crystal, symmetry, case, theory, result, lab value
hexagonal β-CuCNS, -, -2.4% [11̄00] uniaxial strain, PET-OMat-S (machine-learned potential), volume 17 Å³ per atom, unstrained CuCNS (Pbca): volume 16.53 Å³/atom (diffraction)
Bi1 In1, "P4/nmm, #129", "+2.4% biaxial strain parallel to (110), zero out-of-plane strain", mBEEF, "mean in-plane stress, positive in tension 1.293 GPa", -
Au1 Hf2 Ni2, "P4/mbm, #127", (100) in-plane biaxial strain of -2%, HSE06, volume 16 Å³ per atom, -
C1 Cl1 N1, "I4mm, #107", -, DSH, computed band gap 9.8 eV, -
Al1 Co1 Ir1 Mn1, "P4/nmm, #129", -, PBEsol+DMFT, largest lasting moment of a d shell in the paramagnet 3.483 μB; largest instantaneous moment of a d shell 3.663 μB, -
Cd2 Li2 Rb1 Te4 Tl1, "C222, #21", -, HSE06, mean electron effective mass 0.39 electron masses, -
Cd1 Ce1 O1 P1, "R3̄m, #166", -, MACE-MPA-0 (machine-learned potential), bulk modulus 82 GPa, -
Al2 Ni1 Rh1, "Fm3̄m, #225", -, PBEsol, bulk modulus 189 GPa, -
Au1 Zn5, "Cmmm, #65", -, PBEsol, computed band gap 0.0 eV, -
Rb4CdCo3F12, P1, -, r2SCAN, net magnetic moment 0.5 μB per atom, -
TiWCSi, R3m, -1.2% biaxial strain in the (0001) plane, r2SCAN, computed band gap 0.0 eV, -
As1 Cu3, "Pm3̄m, #221", -, evGW0@PBEsol, computed smallest direct gap 1.277 eV, -
Hg3 Mg1 S2 Se2, "Cmm2, #35", -, PET-MAD-S 1.6 (machine-learned potential), shear modulus (Hill average) 13.65 GPa; Young's modulus (Hill average) 37.54 GPa; Poisson's ratio (Hill average) 0.375; longitudinal speed of sound in a polycrystal 3.238 km/s; transverse speed of sound in a polycrystal 1.448 km/s; elastic Debye temperature 162.0 K, -
As2 Ba1 Zn2, "P3̄m1, #164", -, optB88-vdW, median energy of the optical transitions 2.759 eV, -
Cl2 Cu1, -, "two-dimensional (2D) nanosheet, uniaxial strain of -2.4% in the sheet plane, transverse to the shortest primitive vector", HSE03, computed band gap 2.2 eV, -
Pd1 Zn4, "Immm, #71", -, PET-OMAD-S (machine-learned potential), lowest optical phonon at the zone centre (negative if imaginary) 88.10 cm⁻¹, -